Simulation summary

Formula  Symmetry  System  Theory  Result  expt.
Cd4SbAsI2  I-4  -  HSE06  lattice constant a 6.602 Å; lattice constant c 13.38 Å; density 5.125 g/cm³; mean distance to the nearest neighbour 2.734 Å  -
V3Se2  I4/mmm  -  LDA  formation energy -0.57 eV/atom  -
AuGaSe2  R-3m  -  HSE06  volume 23.8 Å³/atom  -
calcium trisulfide (CaS3)  Aea2  -0.75% biaxial strain in the (001) plane  r2SCAN  volume 22.2 Å³/atom  -
LaCuSn  F-43m  -  MS2  calculated band gap 0.00 eV  -
D022 VPd3  -  -2% biaxial strain in the (001) plane  MEAM (force field)  volume 14.4 Å³/atom  unstrained VPd3 (I4/mmm): volume 14.34 Å³/atom (diffraction)
Fe2Co2Ni3Pt  Fmmm  -  PBEsol  mean distance from Pt to its 12 nearest neighbours 2.521 Å  -
NaO2Cl  C2/c  -  DD-RSH-CAM  calculated band gap 7.27 eV  -
KNaLiVTe4  I-4  -  r2SCAN  lowest optical phonon at the zone centre (negative if imaginary) 33.91 cm⁻¹  -
PtTiNb2S8  P3m1  -  r²SCAN+D3(BJ)  density of states within about 0.4 eV of the Fermi level 0.364 states/eV per atom  -
SrPb5Te6  C2/m  -  DD-RSH-CAM  calculated smallest direct gap 1.411 eV  -
Ti3GaC  Cmcm  -  r2SCAN  volume 14.0 Å³/atom  -